First-principles data

[PBEsol] Au2Ag3 (space group I4/mmm): volume = 16.7 Å³ per atom
[PBEsol] O'3-NaNiO2 (space group C2/m), -1.5% biaxial strain in the (001) plane: density of states N(E) averaged over approximately EF ± 0.2 eV = 0.260 states/eV per atom, mean Fermi velocity ⟨vF⟩ = 1.405 10⁵ m/s, spin polarization P close to the Fermi level = 90.05 %, highest spin magnetic moment among all atomic sites = 0.701 μB, strain energy per atom = 4.365 meV/atom, mean in-plane normal stress in the tension-positive convention = -4.565 GPa [experimental value: unstrained NaNiO2 (monoclinic Jahn-Teller distorted layered structure, C2/m): ordered moment 1 μB (powder, for Ni, neutron diffraction)]
[B1WC] C2H5O3Re (space group P21/c), at 3 GPa: calculated electronic band gap = 4.84 eV
[PBEsol] Sr2CaCoS6 (space group P2_1/c): density of states N(E) averaged over approximately EF ± 0.4 eV = 0.712 states/eV per atom, spin polarization P close to the Fermi level = -27.32 %, Voigt–Reuss–Hill shear modulus = 20.13 GPa, Hill-averaged Young's modulus = 53.57 GPa, highest spin magnetic moment among all atomic sites = 0.465 μB, polycrystalline Poisson's ratio ν (Hill average) = 0.331
[LDA] VPtSe2Te2 (space group Cm), spins up-up-down: highest spin magnetic moment among all atomic sites = 0.521 μB, density of states N(E) averaged over approximately EF ± 0.4 eV = 0.613 states/eV per atom, spin polarization P close to the Fermi level = 12.84 %
[r2SCAN+SOC] Mg2InN (space group R-3m): density of states N(E) averaged over approximately EF ± 0.2 eV = 0.199 states/eV per atom, mean Fermi velocity ⟨vF⟩ = 7.038 10⁵ m/s
[PBEsol] Fe5Ir (space group Cmmm), under an applied pressure of 2.5 GPa: volume = 11.6 Å³ per atom
[PET-OMat-S (machine-learned potential)] Sr3SnTe4 (space group Pmm2), ε = +2% along [001], all other strain components zero: strain energy per atom = 2.246 meV/atom, uniaxial stress σ (positive in tension) = 0.959 GPa
[HSE06] ordered Mg0.25Cd0.25Zn0.25Hg0.25Te (space group Pmm2), +1% [010] uniaxial strain: calculated minimum direct band gap = 1.488 eV
[BEEF-vdW] WV2SnS8 (space group P2/m) (remark: doubtful: it relaxed to a cell whose proportions differ from the given one's by over 8%): E_f = -0.61 eV per atom
[r²SCAN] Pd4NiAgIn6 (space group I4/mmm): B0 = 122 GPa
[r²SCAN] FeMg6Ge2 (space group P-62m), -1.5% biaxial strain in the (11-20) plane: lattice parameter along the a axis = 7.780 Å, c lattice constant = 3.105 Å, mass density = 3.498 g/cm^3, mean nearest-neighbour distance = 2.779 Å, shortest Mg–neighbor distance in the first coordination shell = 2.689 Å, longest Mg bond length in the first coordination shell = 3.158 Å